Simulation summary

Sc$_{2}$GeO$_{5}$ (Amm2, #38)
functional: r2SCAN
high-frequency dielectric constant ε$_{∞}$ (r2SCAN): 3.97

GaInBeSe$_{4}$ (I$\bar{4}$, #82)
functional: r2SCAN
high-frequency dielectric constant ε$_{∞}$ (r2SCAN): 6.68

Mg$_{4}$Te$_{3}$Se (P$\bar{4}$m2, #115)
functional: r2SCAN
high-frequency dielectric constant ε$_{∞}$ (r2SCAN): 4.82

AlZnSbTe (R3m, #160)
functional: r2SCAN
high-frequency dielectric constant ε$_{∞}$ (r2SCAN): 9.07

BaCdAsH (P4/nmm)
functional: r2SCAN
high-frequency dielectric constant ε$_{∞}$ (r2SCAN): 8.46

ZnSe$_{2}$ (P$\bar{4}$2$_{1}$m, #113)
functional: r2SCAN
high-frequency dielectric constant ε$_{∞}$ (r2SCAN): 6.00

ullmannite-type IrSbSe (P213)
functional: r2SCAN
high-frequency dielectric constant ε$_{∞}$ (r2SCAN): 15.77

WCs$_{2}$O$_{4}$ (Pnma, #62)
functional: r2SCAN
high-frequency dielectric constant ε$_{∞}$ (r2SCAN): 2.73

Ag2BeSiS4 (I-4)
functional: r2SCAN
high-frequency dielectric constant ε$_{∞}$ (r2SCAN): 5.86

MgCu$_{2}$SiSe$_{4}$ (Pmn2$_{1}$, #31)
functional: r2SCAN
high-frequency dielectric constant ε$_{∞}$ (r2SCAN): 7.05

alpha-Si$_{3}$N$_{4}$
functional: r2SCAN
high-frequency dielectric constant ε$_{∞}$ (r2SCAN): 4.01
lab value: Si3N4 (amorphous): electronic permittivity = 4.2

CdCa$_{2}$SeS$_{2}$ (Cmcm, #63)
functional: r2SCAN
high-frequency dielectric constant ε$_{∞}$ (r2SCAN): 4.65

B3 BeSe
functional: r2SCAN
high-frequency dielectric constant ε$_{∞}$ (r2SCAN): 5.57
lab value: electronic permittivity = 6.1

Al$_{3}$Sc$_{2}$Y$_{3}$O$_{12}$ garnet
functional: r2SCAN
high-frequency dielectric constant ε$_{∞}$ (r2SCAN): 3.66

K2NiF4-type Ca$_{2}$SiO$_{4}$
functional: r2SCAN
high-frequency dielectric constant ε$_{∞}$ (r2SCAN): 3.50

CdK$_{6}$Te$_{4}$ (P6$_{3}$mc, #186)
functional: r2SCAN
high-frequency dielectric constant ε$_{∞}$ (r2SCAN): 3.95

Ca3Al2O6 (P1)
functional: r2SCAN
high-frequency dielectric constant ε$_{∞}$ (r2SCAN): 2.80

VCu$_{2}$KSe$_{4}$ (Ama2, #40)
functional: r2SCAN
high-frequency dielectric constant ε$_{∞}$ (r2SCAN): 6.82

BeZnGe$_{2}$N$_{4}$ (Pc, #7)
functional: r2SCAN
high-frequency dielectric constant ε$_{∞}$ (r2SCAN): 5.21

Cs$_{2}$SiH$_{6}$ (Fm$\bar{3}$m, #225)
functional: r2SCAN
high-frequency dielectric constant ε$_{∞}$ (r2SCAN): 2.94

InCd$_{2}$LiS$_{4}$ (Cm, #8)
functional: r2SCAN
high-frequency dielectric constant ε$_{∞}$ (r2SCAN): 5.00

TiSnO4 (I41md)
functional: r2SCAN
high-frequency dielectric constant ε$_{∞}$ (r2SCAN): 5.36

AlTlF$_{4}$ (P4/mmm, #123)
functional: r2SCAN
high-frequency dielectric constant ε$_{∞}$ (r2SCAN): 2.72

BaN$_{6}$ (P2$_{1}$/m, #11)
functional: r2SCAN
high-frequency dielectric constant ε$_{∞}$ (r2SCAN): 2.93